First-principles data

Task: estimate the PET-OMAD-S (machine-learned potential) result for monoclinic InSTe in P2_1/c (remark: doubtful: it relaxed to a cell whose proportions differ from the given one's by over 8%).
Answer: bulk elastic modulus 38 GPa

Q: What does LDA give for tetragonal intermetallic Cu3ZnAl2 in P4/mmm (remark: doubtful: it includes the strain energy of another functional's geometry)?
A: The structural energy difference relative to the Immm form is 4.14 meV atom⁻¹.

Task: estimate the TM result for monoclinic tungsten molybdenum chromium carbide (WMo2CrC4) in Cm (remark: doubtful: it includes the strain energy of another functional's geometry).
Answer: total energy with respect to the Pmm2 configuration with 44% unlike-atom pairs 3.010 meV atom⁻¹

Task: estimate the HSE06 result for chalcopyrite AlCuTe2 ((001) in-plane biaxial strain of -3%).
Answer: theoretical lowest direct bandgap 2.263 eV, hole effective mass (harmonic mean over directions) 0.292 m_0, energy relative to the unstrained structure 11.25 meV atom⁻¹ and average in-plane normal stress (+ tensile, − compressive) -2.261 GPa
As measured, unstrained AlCuTe2 (I-42d) has a band gap of 2.06 eV.

Q: What does r2SCAN give for α′-Ag3In in Pm-3m?
A: The cell volume per atom is 18.4 Å³/atom.
In experiments on it, the volume is 17.79 Å³/atom (diffraction).

Task: estimate the vdW-DF2 result for tetragonal zirconium vanadium nitride (ZrV2N) in P4/nmm.
Answer: formation enthalpy -0.85 eV per atom

Task: estimate the r2SCAN result for tetragonal intermetallic WPt5 in P4/mmm (at 20 GPa).
Answer: mean density of states in a window of roughly ±0.2 eV centred on EF 1.047 states/eV per atom

Q: What does TM give for cubic intermetallic V3Mo5 in Im-3m?
A: The formation enthalpy is -0.11 eV per atom.

Task: estimate the PBEsol result for rhombohedral BrCsF2 in R-3m (at the lattice parameters of CsClF2).
Answer: theoretical energy gap 3.18 eV

Task: estimate the PET-OMat-S (machine-learned potential) result for trigonal MgSeTe5Zn5 in P3m1.
Answer: lowest ω_opt(Γ) (< 0 if imaginary) 21.99 1/cm

Q: What does PBEsol give for rhombohedral intermetallic Sc2CrCo3 in R-3m?
A: The formation enthalpy is -0.30 eV per atom.

Q: What does LDA give for a nanosheet of Ga2InSe2Te (uniaxial ΔL/L0 = +1% along the in-plane direction orthogonal to a shortest lattice vector) (remark: doubtful)?
A: The conduction band minimum below the vacuum level is 4.13 eV.

Task: estimate the HSE06 result for monoclinic cobalt nickel silicide (CoNiSi2) in P2_1/m.
Answer: mean density of states in a window of roughly ±0.2 eV centred on EF 0.119 states/eV per atom, degree of spin polarisation around EF -14.32 % and largest local spin magnetic moment μ_spin 0.822 Bohr magnetons

Task: estimate the rVV10 result for tetragonal hafnium titanium zirconium silicide (HfTiZr4Si4) in P4/m (remark: doubtful: it includes the strain energy of another functional's geometry).
Answer: formation enthalpy -0.77 eV per atom

Q: What does PBEsol give for orthorhombic intermetallic TiRh5 in Cmmm?
A: The formation enthalpy is -0.41 eV per atom.

Task: estimate the r2SCAN-L result for cubic intermetallic Cu2MnGa in Fm-3m.
Answer: cell volume per atom 13.0 Å³/atom

Task: estimate the optB88-vdW result for Pt2AuSn4 in R-3m (+3% biaxial strain in the (0001) plane).
Answer: mean density of states in a window of roughly ±0.2 eV centred on EF 0.362 states/eV per atom

Task: estimate the SCAN result for cubic AsAuSb in P2_13.
Answer: optical reflectance for 589 nm light 60.99 %, optical constant n at 589 nm 3.994, Im(ñ) at 589 nm 4.002, optical constant n at 193 nm 1.110 and Im(ñ) at 193 nm 1.973

Q: What does PBEsol give for HfTaW2Si4 in Pmmm?
A: The mean density of states in a window of roughly ±0.2 eV centred on EF is 0.524 states/eV per atom.

Q: What does optB86b-vdW give for β-Sn in I4_1/amd?
A: The cell volume per atom is 27.7 Å³/atom.
Experimentally, it has a volume of 27.06 Å³/atom (298 K, diffraction).

Q: What does SevenNet-0 (machine-learned potential) give for tetragonal CaGePdSi2 in I4mm?
A: The cell volume per atom is 19.0 Å³/atom.

Q: What does OFR2 give for tetragonal intermetallic Hf2CrPt in P4/mmm?
A: The formation enthalpy is -0.53 eV per atom.

Q: What does GW (G0W0@r2SCAN) give for Sr3Ga3Si2SbO14 in P321?
A: The theoretical energy gap is 6.20 eV.

Task: estimate the HSE06+D3 result for rhombohedral lead zinc telluride (PbZnTe2) in R3m ((0001) in-plane biaxial strain of +2%).
Answer: lowest ω_opt(Γ) (< 0 if imaginary) 21.86 1/cm